Computed values

Compound & Symmetry & Case & Theory & Remark & Result & experiment \\
\hline
Cd₂Nb₂Ta & I4/mmm, No. 139 & - & LAK & - & density of states within about 0.4 eV of the Fermi level 0.585 states/eV per atom & - \\
Zn₄FeZr₅ & P4/mmm, No. 123 & - & DFT (PBEsol) & - & transverse speed of sound in a polycrystal 2.238 km/s; elastic Debye temperature 289.9 K & - \\
InYN₂ & Pmmm, No. 47 & - & DFT-LDA & doubtful & hole mass (harmonic mean over directions) 0.452 m_e & - \\
Cd2SnSe2S2 & P1 & - & HSE06 hybrid DFT & - & hole mass (harmonic mean over directions) 0.415 m_e; energy of mixing from Cd2SnSe4 and Cd2SnS4 in the I-4 structure 1.375 meV/atom & - \\
AlNiP & - & (110)-oriented slab, about 12 Å thick (on the ordered crystal's own axes), with Ga for the outermost Al & r2SCAN meta-GGA & - & density of states within about 0.2 eV of the Fermi level 0.268 states/eV per atom & - \\
In2AlN2P & Imm2 & - & PET-OMAD-S (machine-learned potential) & without LO-TO splitting & highest zone-center phonon 555 cm-1 & - \\
Pt2SSe3 & Cm & - & BEEF-vdW & - & density of states within about 0.4 eV of the Fermi level 0.191 states/eV per atom & - \\
Zr₅S₈ & R3̄m, No. 166 & neutral Va_{Zr} (site 2 of 3), 26-atom cell, Zr-rich & PET-OMat-S (machine-learned potential) & - & formation energy 2.51 eV & - \\
Cu₉NiPt₂ & P3̄m1, No. 164 & - & r2SCAN meta-GGA & - & formation energy -0.08 eV/atom & - \\
AlPtCa & Pbcm, No. 57 & neutral Pt_{Al}, 24-atom cell, from the pure elements & DFT (PBEsol) & - & formation energy 0.38 eV & - \\
KLaS2 & R-3m & (11-20) surface, 4.2 Å film & GW (G0W0@r2SCAN) & doubtful & theoretical smallest direct gap 5.656 eV & - \\
ZB indium arsenide & - & Re_{In}, 3.7% Re & r2SCAN meta-GGA & doubtful & net spin moment of the cell 0.250 μB; largest spin moment on one atom 0.139 μB & - \\
Cu₄IrTa & F4̄3m, No. 216 & neutral Ta_{Ir}, 24-atom cell & DFT (PBEsol) & - & density of states within about 0.4 eV of the Fermi level 0.630 states/eV per atom & - \\
Cu₂AgI₄ & P4̄2m, No. 111 & - & GFN1-xTB (tight binding) & - & density of states within about 0.4 eV of the Fermi level 1.510 states/eV per atom & - \\
AlInSc₂N₄ & P4mm, No. 99 & (110) surface, 6.7 Å film & r2SCAN+D3(BJ) & - & surface energy 1.32 J/m2 & - \\
Y4SnSbSe2 & P2/m & - & HSE06 hybrid DFT & - & bulk modulus 66 GPa & - \\
Sc₂YS₃ & P3̄m1, No. 164 & (112̄0) surface, 5.6 Å film & HSE06 hybrid DFT & doubtful: it includes the strain energy of another functional's geometry & surface energy 1.00 J/m2 & - \\
Ga₂In₃Te₅ & C2/m, No. 12 & (010) surface, 8.5 Å film & r2SCAN meta-GGA & - & density of states within about 0.2 eV of the Fermi level 0.331 states/eV per atom & - \\
Mo₃Nb₂Hf & P4/mmm, No. 123 & Zr_{Nb}, 1 in 8 & DFT (PBEsol) & - & substitution energy 0.46 eV & - \\
tin ditelluride & P3̄m1, No. 164 & (101̄0) surface, 11.1 Å film & rev-vdW-DF2 & - & surface energy 0.44 J/m2 & - \\
Ni3Cu3S8 & R-3m & neutral Cu-on-Ni antisite, 28-atom cell & r2SCAN meta-GGA & - & density of states within about 0.4 eV of the Fermi level 0.636 states/eV per atom & - \\
PdFe₂ & Fd3̄m, No. 227 & neutral Va_{Fe}, 24-atom cell, Pd-rich & rMS-RPBEl & doubtful: it includes the strain energy of another functional's geometry & formation energy 1.05 eV & - \\
SrNiGe2 & R-3m & (11-20) surface, 6.0 Å film & r2SCAN meta-GGA & - & surface energy 0.89 J/m2 & - \\
In₂AsSb & I4̄2d, No. 122 & (110) surface, 8.9 Å film & r2SCAN meta-GGA & - & ionization potential 4.96 eV & - \\
Zn₃Zr₂Hf & P4/mmm, No. 123 & (110) surface, 11.6 Å film & mBEEF & doubtful: it includes the strain energy of another functional's geometry & surface energy 1.82 J/m2 & - \\
InCdLaMg & F4̄3m, No. 216 & - & DFT (PBEsol) & - & theoretical band gap 0.00 eV & - \\
PtSn₂Se₂S₄ & Cm, No. 8 & - & HSE06+D3 & - & electron effective mass 0.40 m_e & - \\
GaLiK₂As₂ & Cmce, No. 64 & Pb_{Ga}, 1 in 4 & vdW-DF2 & doubtful: it includes the strain energy of another functional's geometry & substitution energy 1.12 eV & - \\
Bi2Fe4O9 & Pbam & - & HSE12s & not the ground state & theoretical widest gap near the Fermi level 3.891 eV; theoretical gap between filled and empty levels 3.891 eV; largest spin moment on one atom 4.285 μB & band gap = 2.1 eV (approximate value), ordered moment = 3.52 μB (single crystal, for Fe, 15 K, single-crystal neutron diffraction) \\
Fe4CoIr7 & Cmmm & - & r2SCAN meta-GGA & not the ground state & density 16.84 g/cm³; mean distance to the nearest neighbour 2.627 Å; lattice constant a 5.351 Å; lattice constant b 15.94 Å; lattice constant c 3.765 Å; mean distance from Fe to its 12 nearest neighbours 2.654 Å & - \\
In₇P₃As₄ & Imm2, No. 44 & neutral As_{In} (site 2 of 4), 28-atom cell, from the pure elements & r2SCAN meta-GGA & - & formation energy 2.13 eV & - \\
Bi₃Nb₁₂Sb & Fm3̄, No. 202 & - & MS2 & doubtful: it includes the strain energy of another functional's geometry & energy of mixing from Nb3Bi and Nb3Sb in the Pm-3n structure 0.362 meV/atom & - \\